Q: What does PET-OMat-S (machine-learned potential) give for AlB2N3 in I-4m2?
A: The average κL at 300 K is 161.1 W m⁻¹ K⁻¹, the κ_lat ⊥ c at 300 K is 187.6 W m⁻¹ K⁻¹ and the orientation-averaged phonon thermal conductivity at 300 K for isotopically pure material is 172.1 W m⁻¹ K⁻¹.

As measured, Al0.75Ga0.25N (alloy, wurtzite, P63mc) has a band gap of 5.25 eV (film, 300 K, deep-UV photoluminescence).
Q: What does r2SCAN+D3(BJ) give for GaAl3N4 in R-3m (-0.75% uniaxial strain along [1-100])?
A: The computed minimum direct band gap is 4.657 eV.

Task: estimate the r2SCAN+D3(BJ) result for ZnBiBr in Cmcm.
Answer: ΔHf -0.49 eV per atom

Task: estimate the r2SCAN+SOC result for TiHfCN in Pmm2.
Answer: electronic DOS in a window of about ±0.2 eV centered on the Fermi energy 0.576 states/eV per atom and average Fermi velocity 2.840 10⁵ m/s

Task: estimate the r2SCAN result for ordered PbGe0.75Sn0.25 in R3m.
Answer: volume 33.5 Å³/atom

Q: What does r2SCAN give for HgBiOSe in C2?
A: The mass per unit volume is 9.247 g/cm^3, the average nearest-neighbor distance is 2.396 angstrom, the unit-cell edge length a is 5.593 angstrom, the b is 5.589 angstrom, the unit-cell edge length c is 11.83 angstrom and the cell angle beta (conventional cell) is 101.5 deg.

Task: estimate the BLYP result for MgCdZn2O4 in P-42m (remark: doubtful: it includes the strain energy of another functional's geometry).
Answer: ΔHf -1.69 eV per atom

Q: What does r2SCAN give for AgAl in P4/nmm?
A: The electronic DOS in a window of about ±0.4 eV centered on the Fermi energy is 0.227 states/eV per atom and the highest Gamma-point phonon wavenumber of the calculated cell is 303.8 cm⁻¹.

Task: estimate the PBEsol+SOC result for VPd5 in Cmmm.
Answer: electronic DOS in a window of about ±0.2 eV centered on the Fermi energy 1.063 states/eV per atom, largest local magnetic moment (spin contribution) 0.788 μB and largest absolute orbital contribution to an atom's magnetic moment 0.009 μB

Q: What does PET-OMat-S (machine-learned potential) give for Co4As3PSeS3 in R3?
A: The elastic modulus C44 is 112.7 GPa, the highest Gamma-point phonon wavenumber of the calculated cell is 382.8 cm⁻¹, the mixing enthalpy with respect to R3 Co4P4SeS3 and R3 Co4As4SeS3 is -4.144 meV/atom, the Hill-averaged Poisson ratio is 0.205, the aggregate compressional wave velocity VP is 6.424 km s⁻¹ and the vt (polycrystal) is 3.915 km s⁻¹.

Q: What does PBEsol+U give for CsLiZnO2 in I-4m2?
A: The electron effective mass is 0.33 m_e.

Task: estimate the r2SCAN result for MgHg2SSe2 in P3m1.
Answer: electronic DOS in a window of about ±0.2 eV centered on the Fermi energy 0.350 states/eV per atom

Task: estimate the rVV10 result for Au2P2SeS3 in Cm (remark: doubtful: the cell and its end members may not have kept one structure).
Answer: mixing enthalpy with respect to Pm AuPS2 and Pm AuPSe2 18.19 meV/atom

Task: estimate the r2SCAN result for AuCuS in Cmcm (in the unit cell of AgCuS) (remark: without LO-TO splitting).
Answer: maximum zone-center phonon frequency (no LO-TO splitting) 344 cm⁻¹

Task: estimate the PBEsol result for ordered Ga0.6Al0.4P in R3m.
Answer: computed VBM–CBM gap 1.44 eV

Q: What does PBEsol give for Ca6SeTe5 in C2/m?
A: The low-frequency dielectric constant is 12.7.

Task: estimate the r2SCAN+D3(BJ)-ATM+SOC result for BiSbS2F2 in Pmn21.
Answer: computed VBM–CBM gap 1.67 eV

Task: estimate the r2SCAN result for Sr4Sn4AsP3 in Cm.
Answer: ΔHf -0.70 eV per atom

Task: estimate the r2SCAN result for MoPdGe in P-62m.
Answer: ΔHf -0.09 eV per atom

Experimentally, unstrained Mn2CoSn (F-43m) has a saturation moment per atom of 0.745 μB (polycrystal, 5 K, SQUID).
Task: estimate the SCAN result for Mn2CoSn in F-43m (biaxial ε∥ = +2%, (111) plane) (remark: doubtful: the run may have ended in a false, metastable or unconverged electronic or spin state).
Answer: magnetic moment 2.25 μB/atom

Q: What does PBEsol give for In4NAs2Bi in P3m1?
A: The elastic modulus C33 is 100.7 GPa, the elastic modulus C44 is 9.62 GPa, the Hill-averaged Poisson ratio is 0.373, the aggregate compressional wave velocity VP is 3.350 km s⁻¹, the vt (polycrystal) is 1.507 km s⁻¹ and the θD from the mean sound velocity is 169.3 K.

Q: What does PET-OMat-S (machine-learned potential) give for HfPtNiSi2 in I-4m2?
A: The bulk modulus K is 177 GPa.

Task: estimate the MACE-MPA-0 (machine-learned potential) result for MoAl4 in I4/m (remark: without LO-TO splitting).
Answer: maximum zone-center phonon frequency (no LO-TO splitting) 319 cm⁻¹

Q: What does HSE06 give for CaLaInSn in F-43m?
A: The minimum optical phonon frequency ω_min at the Γ point (imaginary modes negative) is 103.8 cm⁻¹.